| Compound | Symmetry | Case | Theory | Remark | Result | lab value |
|---|---|---|---|---|---|---|
| ordered BeSn0.5Si0.5P2 (100) surface | I-4 | 10.5 Å thin film | SCAN+rVV10 | doubtful: the gap is so narrow that the bands may be crossed or inverted | calculated lowest direct bandgap 0.365 eV | - |
| mercuric sulfide (HgS) | P42/mnm | (101) surface plane, 14.4 Å thin film | HSEsol+SOC | - | calculated lowest direct bandgap 2.917 eV | bulk HgS (α (cinnabar, hexagonal), P3121): band gap 2.0 eV |
| lanthanum oxide bromide (LaOBr) | - | (101) slab, t ≈ 14 Å, outermost La atoms replaced with Y | HSE06 hybrid DFT | - | calculated lowest direct bandgap 4.506 eV | - |
| Fr2HCl | R-3m | - | HSE06 hybrid DFT | - | calculated lowest direct bandgap 3.947 eV | - |
| MgCaF4 | - | (001) slab, around 8 Å in thickness, indices relative to the ordered structure's axes, outermost F exchanged for Cl | HSEsol | - | calculated lowest direct bandgap 6.503 eV | - |
| Pb4GeTe5 (110) surface | I4 | 21.3 Å thin film | N12 | - | calculated lowest direct bandgap 1.004 eV | - |
| SnNaF2Cl (110) surface | P21/m | 10.0 Å thin film | HSE06 hybrid DFT | - | calculated lowest direct bandgap 4.783 eV | - |
| ordered PtSe1.5Te0.5 | P21/m | 2D sheet, 1 layer thick | r2SCAN+D3(BJ) | - | calculated lowest direct bandgap 0.979 eV | - |
| SnAg2Sc2S6 | C2/m | - | HSE06 hybrid DFT | - | calculated lowest direct bandgap 1.764 eV; harmonic average of the effective mass of holes over crystal directions 0.674 m_0 | - |
| Hg2CdTe3 (100) surface | I-4m2 | 6.9 Å thin film | HISS | - | calculated lowest direct bandgap 1.832 eV | - |
| CdCa2O3 | - | (001) slab, film thickness ~10 Å, {110}-oriented with respect to the parent cubic axes, Mg in place of the outermost Ca | HSEsol | - | calculated lowest direct bandgap 2.322 eV | - |
| MoRh2O6 (001) surface | P42/mnm | 18.0 Å thin film | HSE06 hybrid DFT | doubtful | calculated lowest direct bandgap 0.750 eV | - |
| ZrIn2F6 | C2/m | - | HSE06 hybrid DFT | - | calculated lowest direct bandgap 4.327 eV | - |
| BeSiSb2 | I-42d | - | TASK | - | calculated lowest direct bandgap 1.486 eV | - |
| ordered Mg0.25Zn0.75O | Cmcm | - | HSE06 hybrid DFT | - | calculated lowest direct bandgap 3.204 eV | Mg0.25Zn0.75O (alloy, wurtzite, P63mc): band gap 3.8 eV (film, 300 K, optical absorption) |
| PbI2 | P3m1 | sheet, 1 layer | HSE12 | - | calculated lowest direct bandgap 3.900 eV | PbI2 (R-3m): band gap 2.8 eV (film, 2 layers, scanning tunnelling spectroscopy) |